compound, space group, system, functional, atomic volume [Å³/atom], experiment
Sn3Ge2SiN8, No. 6, -, r²SCAN, 14.1, -
SiO2, P6322, at 4 GPa, BLYP, 15.1, SiO2 (P3221) at ambient pressure: volume = 12.56 Å³/atom (diffraction)
SnGe5Si2, P3m1, P3m1 order with 10% unlike pairs, PET-MAD-S 1.6 (machine-learned potential), 23.6, -
WVSi4, No. 65, -, GGA-PBE, 13.3, -
ordered Sc0.5Al0.5N, No. 8, -, r²SCAN+D3(BJ), 9.8, -
RhSb3, Im-3, -, PET-MAD-S 1.6 (machine-learned potential), 25.2, volume = 24.59 Å³/atom (diffraction)
ordered Ge0.125Si0.875, No. 12, -, MACE-MPA-0 (machine-learned potential), 20.8, -
SrCa2F6, No. 139, +1% biaxial strain in the (001) plane, LDA, 13.6, -